Calculated properties

Task: estimate the r²SCAN result for monoclinic InScCl6 (space group C2) (remark: doubtful).
Answer: electron effective mass 1.56 m_e

Task: estimate the r²SCAN result for trigonal NiPdAu7 (space group P-31m).
Answer: density of states within about 0.4 eV of the Fermi level 0.533 states/eV per atom

Q: What does optB88-vdW give for trigonal Ga5AlP4Sb2 (space group P3m1)?
A: The volume is 24.1 Å³/atom.

Q: What does GGA-PBEsol give for anticotunnite Mg2Ge?
A: The density of states within about 0.4 eV of the Fermi level is 0.219 states/eV per atom and the energy relative to the Fm-3m structure is 42.33 meV/atom.

Task: estimate the HSE06+D3 result for monoclinic Si2H2Cl4 (space group P21/c) (at 3 GPa).
Answer: longest distance from Si to its first shell of neighbours 1.465 Å and change in volume -22.22 %

Task: estimate the HSE result for trigonal Sr3Al3Ge2NbO14 (space group P321).
Answer: volume 13.2 Å³/atom

Q: What does r²SCAN give for tetragonal MgSc2Ge2 (space group P4/mbm) (+2.25% shear strain between [001] and [110])?
A: The density of states within about 0.2 eV of the Fermi level is 0.282 states/eV per atom, the energy relative to the unstrained cell is 2.440 meV/atom and the shear stress is 1.802 GPa.

Task: estimate the GGA-PBEsol result for NaInP (space group P-1) (remark: doubtful: the gap is so narrow that the bands may be inverted).
Answer: hole mass (harmonic mean over directions) 0.291 m_e

Q: What does LDA give for triclinic LiSn2Cl5 (space group P1) (+3% biaxial strain in the (001) plane)?
A: The calculated band gap is 2.26 eV.

Q: What does GGA-PBEsol give for Au2CdSiSeTe3 (space group P1) (remark: doubtful)?
A: The hole mass (harmonic mean over directions) is 0.392 m_e.

Task: estimate the MACE-MPA-0 (machine-learned potential) result for orthorhombic ScTaN2O (space group Fmmm).
Answer: volume 12.1 Å³/atom

Task: estimate the r²SCAN result for tetragonal BaSrLi2S2F2 (space group P4mm).
Answer: hole mass (harmonic mean over directions) 1.082 m_e

Task: estimate the r²SCAN result for monoclinic YAgSe2 (space group C2/m) (on the lattice of YAgS2).
Answer: electron effective mass 0.89 m_e

Q: What does r²SCAN+rVV10 give for monoclinic Zr2Nb2Si3 (space group C2/m)?
A: The volume is 17.9 Å³/atom.

Q: What does r²SCAN+D3(BJ) give for orthorhombic C5H3I2N (space group Fmm2) (at 3 GPa)?
A: The volume is 13.7 Å³/atom.
Experimentally, C5H3I2N (Fmm2) at ambient pressure has a volume of 16.30 Å³/atom (148 K, diffraction).

Task: estimate the GGA-PBEsol result for rhombohedral KScC2O6 (space group R-3).
Answer: volume 12.8 Å³/atom

Task: estimate the GGA-PBEsol result for cubic Gd3Ga5O12 (space group Ia-3d).
Answer: Poisson's ratio (Hill average) 0.292, longitudinal speed of sound in a polycrystal 6.200 km/s, transverse speed of sound in a polycrystal 3.361 km/s and elastic Debye temperature 490.9 K
In experiments on it, the Poisson's ratio is 0.282 (garnet, single crystal, 293 K, Hill average of single-crystal constants, adiabatic, ultrasonic pulse), the longitudinal speed of sound is 6.4 km/s (garnet, single crystal, 293 K, Hill average of single-crystal constants, adiabatic, ultrasonic pulse), the transverse speed of sound is 3.529 km/s (garnet, single crystal, 298 K, Hill average of single-crystal constants, adiabatic, ultrasonic pulse) and the Debye temperature is 515 K (garnet, from elastic constants).

Task: estimate the r²SCAN+rVV10 result for monoclinic Y2Al3Si2 (space group C2/m).
Answer: volume 18.9 Å³/atom
In the lab, Y2Al3Si2 (C2/m) shows a volume of 19.11 Å³/atom (293 K, diffraction).

Task: estimate the GGA-PBEsol result for monoclinic MgZn3O4 (space group Pm).
Answer: calculated smallest direct gap 1.220 eV
When MgZn3O4 (alloy, P63mc) is measured, the band gap is 3.83 eV (film, optical absorption).

Task: estimate the BEEF-vdW result for Heusler UNi2In (+3.6% biaxial strain in the (001) plane).
Answer: density of states within about 0.2 eV of the Fermi level 1.875 states/eV per atom, mean Fermi velocity 1.469 10⁵ m/s, energy relative to the unstrained cell 28.56 meV/atom and mean in-plane stress, positive in tension 7.141 GPa

Q: What does SCAN give for tetragonal CuAlS2 (space group P42/m)?
A: The hole mass (harmonic mean over directions) is 1.152 m_e.
In experiments on CuAlS2 (I-42d), the hole mass is 1.1 m_e (single crystal, heavy holes, topmost valence band V1, from exciton translation mass 1.0-1.3, exciton reflectivity analysis).

Q: What does HSE06+D3 give for triclinic C24H18N6 (space group P-1) (at 0.5 GPa)?
A: The volume is 9.5 Å³/atom.
In experiments on C24H18N6 (P-1) at ambient pressure, the volume is 10.20 Å³/atom (298 K, diffraction).

Task: estimate the PET-MAD-S 1.6 (machine-learned potential) result for tetragonal In2AlAs3 (space group I4/mmm).
Answer: shear modulus (Hill average) 37.56 GPa, Young's modulus (Hill average) 95.56 GPa, elastic constant C11 117.0 GPa, elastic constant C12 61.59 GPa, elastic constant C13 31.91 GPa and elastic constant C33 144.3 GPa

Task: estimate the PET-OMAD-S (machine-learned potential) result for simple cubic Bi.
Answer: bulk modulus 46 GPa
As measured, Bi (R-3m) has a bulk modulus of 31 GPa (polycrystal).

Task: estimate the HSEsol result for tetragonal Pd3Ag2 (space group P4/mmm) (+2% biaxial strain in the (001) plane, other dimensions held).
Answer: calculated band gap 0.00 eV

Task: estimate the r²SCAN result for Rb2ZnCl2Br2 (space group I4/mmm).
Answer: formation energy -1.79 eV/atom

Q: What does PET-OMat-S (machine-learned potential) give for CoNi7B4 (space group Cmm2)?
A: The shear modulus (Hill average) is 97.24 GPa, the Young's modulus (Hill average) is 258.8 GPa, the Poisson's ratio (Hill average) is 0.331, the longitudinal speed of sound in a polycrystal is 6.866 km/s, the transverse speed of sound in a polycrystal is 3.454 km/s and the elastic Debye temperature is 560.5 K.

Q: What does DD-RSH-CAM give for MgZn5Se2Te4 (space group P3m1) (+2.4% biaxial strain in the (0001) plane, other dimensions held)?
A: The calculated band gap is 1.85 eV.

Task: estimate the r²SCAN result for Ti2HfZrRh12 (space group I4/mmm).
Answer: formation energy -0.72 eV/atom

Task: estimate the GGA-PBEsol result for tetragonal Ta3Ir4Ag (space group P4/mmm).
Answer: volume 15.7 Å³/atom

Q: What does LDA give for orthorhombic LaIrAg (space group Imma)?
A: The calculated band gap is 0.00 eV.

Task: estimate the PET-OMat-S (machine-learned potential) result for orthorhombic In2Al2PAs3 (space group Cmmm).
Answer: volume 20.7 Å³/atom